Calculated properties

[TM] Ca2CoNiO2 (space group I-42m, #121): calculated bandgap = 0.00 eV
[DFT-HSE06] TaRuO4 (space group I41md, #109), (100) slab, 10.2 Å thick film (remark: doubtful): calculated bandgap = 0.64 eV
[DFT-r2SCAN] Mg4IrRhGe2 (space group P-6m2, #187), (11-20) slab, 8.5 Å thick film: calculated bandgap = 0.00 eV
[DFT-HSE06] Hf3SiN, (110) film, about 10 Å thick (on the ordered crystal's own axes), with Ti for the outermost Hf: calculated bandgap = 0.00 eV
[DFT-HSE06] InAsF6 (space group R-3, #148), (11-20) slab, 7.6 Å thick film: calculated bandgap = 5.46 eV
[PBEsol+DMFT] Rh3CoRu4 (space group P2/m, #10): calculated bandgap = 0.00 eV
[WC] ZnO (space group I4/m, #87): calculated bandgap = 1.12 eV [observed: ZnO (phase not stated): band gap = 3.4 eV (intrinsic, undoped)]
[DFT-PBEsol] LuLaO2 (space group R-3m, #166), (11-20) slab, 10.1 Å thick film: calculated bandgap = 0.00 eV
[DFT-PBEsol] CaRh2Ge2 (space group P4/nmm): calculated bandgap = 0.00 eV
[DFT-r2SCAN] La4PdZn (space group P4/mcc, #124): calculated bandgap = 0.00 eV
[DFT-HSE06] Ru4FeAl5 (space group P4/mmm, #123): calculated bandgap = 0.00 eV
[DFT-HSE06] RbPtO6I (space group P312, #149): calculated bandgap = 3.96 eV
[HSE03] ScTi4In5 (space group P4/mmm, #123), (110) slab, 8.5 Å thick film: calculated bandgap = 0.00 eV
[DFT-HSE06] La2RhSe (space group R-3m, #166), (11-20) slab, 4.1 Å thick film: calculated bandgap = 0.00 eV
[DFT-r2SCAN] Ge4S2SeTe (space group P21/m, #11), (010) slab, 7.8 Å thick film: calculated bandgap = 0.74 eV
[SOGGA] Zr3Pt2PdZn3 (space group P-62m), (10-10) surface, 6.2 Å film: calculated bandgap = 0.00 eV
[DFT-HSE06] BaMg2Ag2Ga2 (space group R-3m, #166), (11-20) slab, 11.3 Å thick film: calculated bandgap = 0.00 eV
[DFT-PBEsol] RbKSc2As2O (space group I4mm, #107), (100) slab, 10.8 Å thick film: calculated bandgap = 0.00 eV
[DFT-PBEsol] Nb4Co5NiAl2 (space group Amm2): calculated bandgap = 0.00 eV
[EV93] ZrSn4S10 (space group C2/m, #12): calculated bandgap = 1.16 eV
[DFT-PBEsol] Zn2HgIn3P3S3 (space group Cm, #8): calculated bandgap = 0.49 eV
[DFT-PBEsol] ZnP2 (space group Pna21, #33), (100) slab, 18.4 Å thick film: calculated bandgap = 1.33 eV [observed: bulk ZnP2 (P41212): band gap = 2.14 eV (300 K, indirect absorption edge)]
[DFT-HSE06] AuCu2InSn4 (space group P-3m1, #164): calculated bandgap = 0.00 eV
[DFT-HSE06] Ga4AlIn3As6Sb2 (space group Cm, #8): calculated bandgap = 0.56 eV
[DFT-HSE06] Y6MnSn2, (10-10) film, about 14 Å thick (on the ordered crystal's own axes), with Ge for the outermost Sn: calculated bandgap = 0.00 eV
[HSE12] BaLa2Se3 (space group P-3m1, #164): calculated bandgap = 0.00 eV
[DFT-HSE06] Au6CuSn12 (space group R-3, #148), (0001) slab, 7.6 Å thick film: calculated bandgap = 0.00 eV
[DFT-HSE06] Fe3PtNi3 (space group I4mm, #107), (100) slab, 5.1 Å thick film: calculated bandgap = 0.00 eV
[DFT-HSE06] NdNi2Sb2 (space group P4/nmm, #129): calculated bandgap = 0.00 eV
[LDA (VWN)] Ti2Ge (space group I4/mmm, #139), (001) slab, 7.1 Å thick film: calculated bandgap = 0.00 eV
[DFT-HSE06] Zr6CN2 (space group P-31m, #162), (10-10) slab, 19.6 Å thick film: calculated bandgap = 0.00 eV
[r²SCAN+rVV10] Cd4ZnS4Te (space group Imm2, #44), (100) slab, 8.3 Å thick film: calculated bandgap = 1.31 eV